With HSE06+BSE, we obtain for ScC3O6H3 in R3m (at the lattice parameters of YC3O6H3) a binding energy of the lowest direct exciton of 1.479 eV, an energy of the lowest bright exciton of 4.036 eV and a refractive index at 589 nm with excitons of 1.909.
Calculations on Mg2Zn3CdS2Se4 in P1 with DFT-r2SCAN yield a hole mass (harmonic mean over directions) of 0.468 m_e, a highest zone-centre vibration of the computed cell of 349.9 cm⁻¹ and an energy of mixing from MgCd2SSe2 and MgZn2SSe2 in the Cmc21 structure of 4.003 meV/atom.
With DFT-r2SCAN, we obtain for Zn2HgAsI3 in Pm (under biaxial strain of +0.8% in the (010) plane) a lowest optical phonon at the zone centre (negative if imaginary) of 23.43 cm⁻¹.
Calculations on ZrAl2Ga in I4/mmm with DFT-r2SCAN (remark: without LO-TO splitting) yield a highest zone-center phonon frequency of 304 cm-1.
Calculations on PTO (PbTiO3) in R3m with DFT-r2SCAN yield a lowest optical phonon at the zone centre (negative if imaginary) of 58.21 cm⁻¹, a mean electronic relative permittivity of 6.626, a long-wavelength refractive index (mean over directions) of 2.574 and a birefringence (extraordinary less ordinary index) of -0.169. As measured, PbTiO3 (P4mm) has an electronic permittivity of 7 (300 K). As measured, PbTiO3 (tetragonal, P4mm) has a refractive index of 2.75 (at 589 nm).
Calculations on Ga2SiTe in I-42d with mTASK yield a hole mass (harmonic mean over directions) of 0.192 m_e.
Calculations on cadmium gallate spinel with vdW-DF-C09 yield a calculated band gap of 1.63 eV. In the lab, it shows a band gap of 3.5 eV (powder, diffuse reflectance).
With PET-MAD-S 1.6 (machine-learned potential), we obtain for Sb4SSe5 in C2/m a shear modulus (Hill average) of 14.95 GPa, a Young's modulus (Hill average) of 37.18 GPa, a Poisson's ratio (Hill average) of 0.243, a longitudinal speed of sound in a polycrystal of 2.893 km/s, a transverse speed of sound in a polycrystal of 1.685 km/s and an elastic Debye temperature of 181.5 K.
With DFT-r2SCAN, we obtain for Ti2Ge in P-62m a density of 5.736 g/cm³, a mean distance to the nearest neighbour of 2.611 Å, a lattice constant a of 6.929 Å, a lattice constant c of 3.517 Å and a mean distance from the Ti site to its first shell of neighbours of 2.925 Å.
Calculations on MgSnF6 in C2/m with DFT-HSE06 yield a calculated smallest direct gap of 7.634 eV.
Calculations on BaPt2Cu3 in P6/mmm with SG4 yield a density of states within about 0.2 eV of the Fermi level of 0.334 states/eV per atom.
Calculations on Ca2Ge4As3P in Pm with SCAN+rVV10 yield a calculated band gap of 0.00 eV.
With WC, we obtain for MgZnGeO4 in Imma (remark: doubtful) a hole mass (harmonic mean over directions) of 1.686 m_e.
Calculations on AuBiTe2 in R-3m (at the lattice parameters of InBiTe2) with HSE12 yield a density of states within about 0.2 eV of the Fermi level of 0.194 states/eV per atom and a mean Fermi velocity of 4.917 10⁵ m/s.
Calculations on ZrPt2S2Te4 in P3m1 (under 1.5 GPa) with r2SCAN+rVV10 yield a change in volume of -3.822 %.
With optB88-vdW, we obtain for Mn2CoSn in F-43m (+1% biaxial strain in the (111) plane) a density of states within about 0.2 eV of the Fermi level of 1.362 states/eV per atom and a mean Fermi velocity of 2.063 10⁵ m/s.